Computed values

## Ga4TeSe2S (P3m1)
PBE+D3(BJ) results
cell length a: 3.813 Å
cell parameter along the c axis: 15.90 Å
calculated density: 4.949 g/cc
mean NN distance: 2.467 Å

## Cd3SeTe2 (P3m1)
DFT-PBEsol results
cell length a: 4.484 Å
cell parameter along the c axis: 10.97 Å
calculated density: 5.835 g/cc
mean NN distance: 2.714 Å

## indium(III) oxide (Pbcn), +0.5% isotropic strain within the (001) plane
DFT-r2SCAN results
cell length a: 8.031 Å
lattice parameter b: 5.555 Å
cell parameter along the c axis: 5.597 Å
calculated density: 7.386 g/cc
mean NN distance: 2.148 Å
shortest In nearest-neighbour distance: 2.139 Å
measured: In2O3 (Pbcn): a = 7.929, b = 5.482, c = 5.59 Å (powder, on the paper's own axes); unstrained In2O3 (D5_3, Ia-3): density = 7.179 g/cm³

## diboron trisulfide (R-3c)
r2SCAN+rVV10 results
cell length a: 5.435 Å
cell parameter along the c axis: 20.90 Å
calculated density: 2.196 g/cc
mean NN distance: 1.818 Å
measured: B2S3 (phase not stated): density = 1.93 g/cm³

## ScVBr6 (P-31m), uniaxially strained by +1% along [1-100]
rVV10 results
cell length a: 6.570 Å
cell parameter along the c axis: 6.387 Å
calculated density: 4.027 g/cc
mean NN distance: 2.586 Å
shortest V nearest-neighbour distance: 2.573 Å
longest V–X distance (X = first-shell neighbor): 2.576 Å

## LiSbS2 (C2/c), +1% isotropic strain within the (100) plane
DFT-PBEsol results
cell length a: 7.583 Å
lattice parameter b: 7.672 Å
cell parameter along the c axis: 6.716 Å
calculated density: 4.008 g/cc
mean NN distance: 2.608 Å
shortest Li nearest-neighbour distance: 2.668 Å
measured: LiSbS2 (C2/c): a = 8.021, b = 7.924, c = 6.699 Å (293 K, powder X-ray diffraction, on the paper's own axes)

## In3AlB2N6 (Cm), at 5 GPa
DFT-r2SCAN results
cell length a: 11.98 Å
lattice parameter b: 3.115 Å
cell parameter along the c axis: 7.192 Å
calculated density: 6.094 g/cc
mean NN distance: 1.731 Å
shortest N nearest-neighbour distance: 1.487 Å

## Ni4Si2P (Pnma)
DFT-PBE results
cell length a: 4.927 Å
lattice parameter b: 3.702 Å
cell parameter along the c axis: 17.72 Å